Simulation summary

formula, symmetry, measured, theory, cell volume per atom [Å³ per atom]
Li₂Si, R3̄m, -, MACE-MPA-0 (machine-learned potential), 17
TiGe3O8, P2, -, DFT-PBEsol, 9
Hf₃TiC₂N₂, P4mm, -, DFT-PBE, 12
AlAs, -, volume 22.67 Å³/atom (diffraction), DFT-PBE, 24
Ti₂AgZn, P4/mmm, -, DFT-PBEsol, 16
GaAlIn₂O₆, R3, -, vdW-DF-cx, 11
orthorhombic PdSi, -, volume 14.51 Å³/atom (diffraction), DFT-PBE, 15
YSc₂In₂N₅, Imm2, -, DFT-PBE, 13
La2InGaO6, R-3, -, SevenNet-0 (machine-learned potential), 13
Sc₂InN₃, Pmmm, -, DFT-PBEsol, 12
Sn₂CGe, R3m, -, PET-OMat-S (machine-learned potential), 23
ordered Si₀.₆₂₅Ge₀.₃₇₅, P4̄3m, -, GFN1-xTB (tight binding), 23